First-principles data

According to HSE06, OSc2Se2 (space group C2/m) has a calculated band gap of 1.97 eV.

According to r²SCAN, La4TaN5 (space group I4) has a calculated band gap of 0.00 eV.

According to r²SCAN, N6Ta3Y (space group P21/m) has a calculated band gap of 0.84 eV.

At the HSE06 level, orthoferrite samarium ferrite (space group Pnma) (remark: 4f levels left out) shows a calculated band gap of 3.62 eV. In experiments on it, the optical gap is 2.06 eV.

According to HSE06, Cd2MnTe3 (space group P3m1) has a calculated band gap of 2.00 eV.

According to HSE06, Cu2RbS3 (space group C2/m) has a calculated band gap of 1.54 eV.

At the GW (G₀W₀@HSE06) level, Y2Cl3 (space group C2/m) shows a calculated band gap of 1.66 eV. Measurements on it find an optical gap of 1.14 eV (at room temperature, from optical reflectance, on a pressed powder).

According to DD-r2SCANH, magnesium orthovanadate (Mg3V2O8) (space group Cmce) has a calculated band gap of 6.30 eV. Experimentally, it has an optical gap of 3.85 eV (fundamental absorption boundary, optical absorption).

According to HSE06, GeIn2Te (space group I-42d) has a calculated band gap of 0.39 eV.

According to HSE06, Ba2HgS3 (space group Pnma) has a calculated band gap of 2.32 eV.

According to HSE06, Ge2IrSm3 (space group Pnma) (remark: 4f levels left out) has a calculated band gap of 0.00 eV.

At the r2SCAN+rVV10 level, O5Pb3Ti (space group P21) shows a calculated band gap of 2.95 eV.

At the GW (G₀W₀@r2SCAN) level, Hf3Lu4O12 (space group P-1) shows a calculated band gap of 6.70 eV.

According to HSE06, bridgmanite (MgSiO3) (space group Pnma) has a calculated band gap of 7.95 eV. As measured, MgSiO3 (enstatite, Pbca) has a band gap of 8.8 eV (300 K, normal-incidence specular reflectance).

At the G0W0 with spin-orbit coupling level, BeTe2Zn (space group P-4m2) shows a calculated band gap of 2.74 eV.

At the HSE06 level, La3O6Tl (space group Cmc21) shows a calculated band gap of 3.16 eV.